Simulation summary

BiCrBr$_6$ (C2) by r2SCAN+U+rVV10 → in-plane effective electron mass m*$_e$,∥ 3.4 m_e, m*$_{DOS}$ (electrons) 1.8 m_e, N$_c$ at room temperature 6e+19 cm^-3, energy of the next same-spin conduction band above the lowest conduction band 0.14 eV, ΔE from CBM to opposite-spin CBM 1.47 eV, m$_h$ 2.9 m_e
YCuS$_2$ (P2/m) by r²SCAN → average volume per atom 20 A^3/atom [experiment: YCuS2 (Pnma): volume = 21.06 Å³/atom (diffraction)]
Ca$_6$PuO$_8$ (Fm$\bar{3}$m) by r2SCAN shifted to the HSE06 gap → static refractive index n(0) 1.78, high-frequency dielectric constant ε$_∞$ 3.18, n(589 nm) 1.81, Abbe coefficient 47, direct absorption edge (α = 1 μm⁻¹) 4.15 eV, calculated absorption onset energy minus bandgap 0.54 eV
Ca$_2$PN$_3$ (Cmce) by r²SCAN → shortest P–N distance 1.62 Å, shortest Ca–N distance 2.42 Å
InSbSe (Pm) by GW (G0W0@r2SCAN) → calculated minimum vertical gap between the valence and conduction bands 1.89 eV, renormalisation factor Z at the valence-band maximum 0.77, renormalisation factor Z at the conduction-band minimum 0.79, calculated SOC-corrected band gap 1.57 eV, calculated min. direct gap (incl. SOC) 1.83 eV
LaRhCuGaSn (P4/nmm) by r²SCAN → calculated SOC-corrected band gap 0.00 eV
La$_2$(CN$_2$)NI (Cmmm) by r²SCAN → average volume per atom 20 A^3/atom
SrPd4In6 (P-6m2) by r²SCAN → V$_{zz}$ at the Sr nucleus -2.82 ×10²¹ V/m², EFG asymmetry parameter η at the Sr site 0.00, Sr quadrupolar coupling magnitude 20.8 MHz, highest-frequency Sr NQR line 3.47 MHz
C16H7CuN9 (P-1) by r2SCAN+rVV10 → bulk elastic modulus 15 GPa
K$_2$Na$_3$SiP$_3$ (Pnma) by r2SCAN+rVV10 shifted to the HSE06 gap → calculated absorption onset energy minus bandgap 0.33 eV, direct absorption edge (α = 10 μm⁻¹) 2.60 eV, linear absorption coefficient (direct transitions, 589 nm) 1.5 per μm, ideal PCE at 0.5 μm absorber thickness (direct transitions only) 19.8 %
Na2PoO2(OH)4 (C2/c) by r2SCAN+rVV10 shifted to the HSE06 gap → direct absorption edge (α = 1 μm⁻¹) 3.48 eV, calculated absorption onset energy minus bandgap 0.31 eV, direct absorption edge (α = 10 μm⁻¹) 4.02 eV, linear absorption coefficient (direct transitions, 589 nm) 0.00 per μm, ideal PCE at 0.5 μm absorber thickness (direct transitions only) 1.8 %
ZrRuSn (P4/nmm) by r²SCAN → occupation n_4d per Zr atom 2.9, occupied Zr 4d band center relative to the Fermi level -2.26 eV, occupation n_4d per Ru atom 7.4, occupied Ru 4d band center relative to the Fermi level -2.47 eV, occupation n_5s per Sn atom 1.4, occupied Sn 5s band center relative to the Fermi level -7.94 eV